Calculated properties

Al$_2$NCl, ultrathin sheet by HSE06@PBE -> theoretical band gap 3.44 eV
MgSn$_3$O$_4$ (space group P4mm, no. 99) by HSE06@PBE -> theoretical band gap 1.77 eV
GaBP$_2$ (space group R3m, no. 160), (0001) in-plane biaxial strain of -1% by PBE+D4 -> theoretical band gap 0.23 eV
Hg2SeTe (space group R3m) by rev-vdW-DF2 -> theoretical band gap 0.00 eV
half-Heusler HfNiSi, uniaxial ε_[001] = +2.25%, ε$_⊥$ = 0 by optB86b-vdW -> theoretical band gap 0.61 eV
ZrPtSe$_4$ (space group P2/m, no. 10) by PBE0 -> theoretical band gap 0.00 eV
ScPb$_2$NbO$_6$ (space group Pmm2, no. 25), -0.8% [010] uniaxial strain by HSE03 -> theoretical band gap 3.22 eV [experiment: unstrained ScPb2NbO6 (alloy, Pm-3m): band gap = 3.2 eV (optical absorption edge)]
Al4GaInSb6 (space group P3m1, trigonal) by PBE0@PBE -> theoretical band gap 1.55 eV